Simulation summary

According to DFT-r2SCAN, IrRhSrP₂ in I4̄m2, #119 has an average volume per atom of 19 Å^3/atom. At the DFT-r2SCAN level, AuPd₂Ca₂ in Immm, #71 shows an average volume per atom of 22 Å^3/atom. At the DFT-r2SCAN level, ordered Sr₀.₅Ca₀.₅Au₅ in Pmmm, #47 shows an average volume per atom of 21 Å^3/atom. According to DFT-r2SCAN, Ga₄SrRaO₈ in Imm2, #44 has an average volume per atom of 15 Å^3/atom. At the DFT-r2SCAN level, Zr3AgGa3 in C2/m shows an average volume per atom of 19 Å^3/atom. According to DFT-r2SCAN, Y₃PO₃ in C2/m, #12 has an average volume per atom of 17 Å^3/atom. According to r2SCAN+rVV10, In₃HgBr₃ in R3̄, #148 has an average volume per atom of 32 Å^3/atom. At the DFT-r2SCAN level, Sc4Ru2RhSn in R-3m shows an average volume per atom of 18 Å^3/atom. According to DFT-r2SCAN, CsAlF₄ (cesium tetrafluoroaluminate) in I4/mcm, #140 has an average volume per atom of 16 Å^3/atom. Experimentally, CsAlF4 (P-62m) has a volume of 16.12 Å³/atom (diffraction). At the DFT-r2SCAN level, AgPd₉Cr₂ in P4/mmm, #123 shows an average volume per atom of 15 Å^3/atom. According to DFT-r2SCAN, SnNiFeTi in F4̄3m, #216 has an average volume per atom of 14 Å^3/atom. According to DFT-r2SCAN, Au₅Cu₂Pd₄ in C2/m, #12 has an average volume per atom of 16 Å^3/atom.